DFT results

Task: estimate the HISS result for an In3As2Sb(110) slab [Cmc21, No. 36] (t_film = 4.3 Å).
Answer: ionization potential (IP) 5.79 eV

Task: estimate the SCAN+rVV10 result for In3SbTe2 [Immm, No. 71].
Answer: mean density of states in a window of roughly ±0.2 eV centred on EF 0.287 states/eV per atom

Task: estimate the DFT-r2SCAN result for a CoPt3Cu3(11-20) slab [R3m, No. 160] (t_film = 4.0 Å).
Answer: surface formation energy 1.98 J/m2

Task: estimate the DFT-HSE06 result for the point defect Pb_In (10-fold site) in Sr3In11 [C2/m, No. 12] (1 out of 22).
Answer: ΔE_sub 0.14 eV

Task: estimate the r2SCAN+SOC result for a BaMgAuZn(11-20) slab [R3m, No. 160] (t_film = 4.7 Å).
Answer: mean density of states in a window of roughly ±0.2 eV centred on EF 0.638 states/eV per atom

Q: What does DFT-PBEsol give for a Sc2C(10-10) slab [P-3m1, No. 164] (t_film = 11.4 Å)?
A: The mean density of states in a window of roughly ±0.2 eV centred on EF is 1.041 states/eV per atom.

Task: estimate the optB86b-vdW result for the neutral point defect V_Ge (site 4 of 10) in SnGe10Si [Cm, No. 8] (pure-element reservoirs, 36-atom supercell) (remark: doubtful: it includes the strain energy of another functional's geometry).
Answer: E_form 1.76 eV

Q: What does DFT-r2SCAN give for the (001) surface of Ni3Sn [Pmmn] (4.5 Å film)?
A: The mean density of states in a window of roughly ±0.2 eV centred on EF is 1.296 states/eV per atom.

Q: What does DFT-r2SCAN give for the point defect Si_In in HfFeRhIn [F-43m, No. 216] (1 out of 8)?
A: The a-axis length is 6.284 Å, the average distance from the impurity site to the 8 nearest atoms is 2.615 Å and the atomic volume change ΔΩ/Ω0 is -1.571 %.

Q: What does PET-OMat-S (machine-learned potential) give for Y4BSeS2 [Cmmm, No. 65]?
A: The modulus of rigidity (Hill average) is 56.06 GPa, the isotropic Young's modulus in the Voigt–Reuss–Hill (VRH) scheme is 136.6 GPa, the highest Gamma-point phonon wavenumber of the calculated cell is 437.1 1/cm, the ΔH_mix relative to Y4BSe3 (Cmmm) and Y4BS3 (Cmmm) is -20.26 meV per atom, the ν (Hill average) is 0.218 and the polycrystalline longitudinal sound velocity is 5.632 km s⁻¹.

Task: estimate the DFT-HSE06 result for a Sc3RhGa3Si2(10-10) slab [P-62m, No. 189] (t_film = 11.3 Å) (remark: doubtful: it includes the strain energy of another functional's geometry).
Answer: surface formation energy 1.42 J/m2

Q: What does SCAN+rVV10 give for the point defect Se_As (site 3 of 3) in Al6P2As3Sb [P3m1, No. 156] (1 out of 12) (remark: doubtful: it includes the strain energy of another functional's geometry)?
A: The ΔE_sub is 0.61 eV.

Q: What does DFT-PBEsol give for Zr3Co4Ge4 [Immm, No. 71]?
A: The mean density of states in a window of roughly ±0.4 eV centred on EF is 0.740 states/eV per atom, the modulus of rigidity (Hill average) is 94.82 GPa, the isotropic Young's modulus in the Voigt–Reuss–Hill (VRH) scheme is 242.1 GPa, the highest Gamma-point phonon wavenumber of the calculated cell is 305.6 1/cm, the ν (Hill average) is 0.277 and the polycrystalline longitudinal sound velocity is 6.078 km s⁻¹.

Q: What does PBEsol+D3(BJ) give for a 2D slab of TeSe2 [R-3m, No. 166] (2 monolayers)?
A: The electron affinity is 5.32 eV.

Q: What does r2SCAN+D3(BJ)-ATM+SOC give for the point defect Nb_Sc (site 1 of 2) in Sc4InSnC2 [P-6m2, No. 187] (1 out of 16)?
A: The mean density of states in a window of roughly ±0.4 eV centred on EF is 0.399 states/eV per atom.

Q: What does DFT-r2SCAN give for vanadium substituting for silicon in β-MoSi2 (1 out of 18)?
A: The ΔE_sub is 1.16 eV.

Q: What does DFT-PBEsol give for the neutral point defect V_Rh (6-fold site) in Ba3Rh7B2 [C2/m, No. 12] (cell size N_atoms = 36)?
A: The mean density of states in a window of roughly ±0.4 eV centred on EF is 0.836 states/eV per atom.

Q: What does DFT-HSE06 give for a Cu2ZnSiO4(010) slab [C2/m, No. 12] (t_film = 7.0 Å)?
A: The ionization potential (IP) is 5.53 eV.

Q: What does DFT-r2SCAN give for Ru2Ag3Cu3 [C2/m, No. 12]?
A: The atomic volume is 14.2 Å³/atom.

Task: estimate the PET-OMAD-S (machine-learned potential) result for Bi substituting for Sc (next to 3 Sb, 2 Sc and 3 Te) in Sc10Sb3Te3 [P-62m] (1 in 20).
Answer: ΔE_sub 1.95 eV

Task: estimate the DFT-PBEsol result for Cd2Zn4S3Se3 [Cm].
Answer: ΔHf -0.67 eV/atom

Q: What does DFT-r2SCAN give for In2AlGa5P6Sb2 [Cm, No. 8]?
A: The density is 4.525 g/cm3, the mean distance to the closest neighbouring atom is 2.429 Å, the a-axis length is 27.68 Å, the unit-cell edge length b is 4.048 Å, the cell length c is 7.002 Å and the β (conventional cell) is 104.6 °.

Q: What does WC give for a Rb2Ni3S4(110) slab [Fmmm, No. 69] (t_film = 5.0 Å) (remark: doubtful: it includes the strain energy of another functional's geometry)?
A: The surface formation energy is 0.87 J/m2.

Q: What does HISS give for the point defect Te_Se (3-fold site) in Mo3Se4 [R-3, No. 148] (Te doping level: 12.5%)?
A: The theoretical largest Eg near the Fermi energy is 1.514 eV and the theoretical energy gap between occupied and unoccupied states is 0.105 eV.
In the lab, undoped Mo3Se4 (Chevrel phase, R-3) shows a band gap of 0 eV (a metal, no gap).

Task: estimate the HISS result for Ba substituting for La in La2Pt6PdB [R-3m] (1 in 8).
Answer: mean density of states in a window of roughly ±0.4 eV centred on EF 0.399 states/eV per atom

Q: What does DFT-r2SCAN give for a neutral O vacancy (next to 1 Al) in Mg2InAl3O8 [C2/m] (28-atom cell)?
A: The theoretical largest Eg near the Fermi energy is 2.884 eV and the theoretical energy gap between occupied and unoccupied states is 2.884 eV.

Q: What does DFT-r2SCAN give for a NiAgBi2(10-10) slab [P-3m1, No. 164] (t_film = 11.1 Å)?
A: The WF is 4.14 eV.

Task: estimate the MACE-MPA-0 (machine-learned potential) result for the neutral point defect V_Cu (next to 8 Al, 5 Cu and 1 Ni) in Ir2Ni3Cu3Al8 [P4mm, No. 99] (pure-element reservoirs, 32-atom supercell).
Answer: E_form 0.51 eV

Task: estimate the DFT-PBEsol result for the point defect In_Cu in CuAl2O4 [I41/amd, No. 141] (1 out of 4).
Answer: mean density of states in a window of roughly ±0.4 eV centred on EF 0.383 states/eV per atom, spin polarization P close to the Fermi level -68.38 %, total magnetization of the cell 1.998 μB and largest atomic spin magnetic moment 0.510 μB

Q: What does DFT-PBEsol give for the (311) surface of L12 PtNi3 [Pm-3m] (5.4 Å film)?
A: The mean distance to the closest neighbouring atom is 2.436 Å, the distance between the top and bottom atomic planes of the slab is 4.183 Å and the shortest nearest-neighbor distance is 2.400 Å.

Q: What does PBEsol+SOC give for the (110) surface of inverse Heusler Mn2CoGa [F-43m] (4.0 Å film)?
A: The theoretical E_gap is 0.00 eV.
As measured, bulk Mn2CoGa (F-43m) has a band gap of 0 eV (metallic, no gap).

Q: What does DFT-HSE06 give for a Ti4AlGeN2(11-20) slab [P-6m2, No. 187] (t_film = 7.4 Å)?
A: The mean density of states in a window of roughly ±0.2 eV centred on EF is 0.373 states/eV per atom.